Mg$_4$ZrSnO$_8$ (P2/m, no. 10); GGA-PBEsol; mean electron mass: 0.41 m_e
CoNi$_3$Ge$_2$Si$_2$ (Pm, no. 6), uniaxial strain ε = +0.5% along [001]; r²SCAN; lattice constant a: 5.274 Å; lattice constant b: 3.268 Å; lattice constant c: 5.792 Å; density: 7.262 g/cm³; mean distance to the nearest neighbour: 2.292 Å; shortest distance from Co to its first shell of neighbours: 2.238 Å
columbite-type SnO$_2$, uniaxial strain ε = -0.75% along [100]; GGA-PBEsol; volume: 11.9 Å³/atom; vs observed: unstrained SnO2 (P42/mnm): volume = 11.91 Å³/atom (diffraction)
Li2NiAlO4 (C2/m), +3% biaxial strain in the (001) plane; GGA-PBEsol; lattice constant a: 9.904 Å; lattice constant b: 2.925 Å; lattice constant c: 4.795 Å; density: 3.994 g/cm³; mean distance to the nearest neighbour: 1.914 Å; shortest distance from Al to its first shell of neighbours: 1.869 Å
EuGeN2 (P3m1); GGA-PBEsol; volume: 15.4 Å³/atom
B2 TiRu (Pm-3m), +1.6% biaxial strain in the (110) plane, other dimensions held; r²SCAN; calculated band gap: 0.00 eV; vs observed: unstrained TiRu (B2, Pm-3m): band gap = 0 eV (a metal, no gap)
Co (Fm-3m, no. 225), uniaxial strain ε = -0.5% along [110]; PW91; net moment: 1.61 μB/atom; vs observed: unstrained Co (close-packed cubic, Fm-3m): saturation moment per atom = 1.7 μB
ordered Ge$_{1.5}$Si$_{1.5}$N$_4$ (Imm2, no. 44), (100) biaxial strain, ε = +0.75%; GGA-PBE; mean electron mass: 0.38 m_e
ordered CaTi$_{0.5}$Zr$_{0.5}$O$_3$ (P4/mmm, no. 123); AM05; calculated smallest direct gap: 2.439 eV
CuSnO2 (Imma), on the lattice of CdSnO2; LDA; net moment: 0.00 μB/atom
Bi$_4$PO$_4$I (C2/m, no. 12), +1.5% biaxial strain in (001), no Poisson relaxation; GGA-PBEsol; calculated band gap: 0.28 eV
Mo$_3$Sb$_7$ (Im-3m, no. 229), under 4 GPa; PW91; calculated band gap: 0.00 eV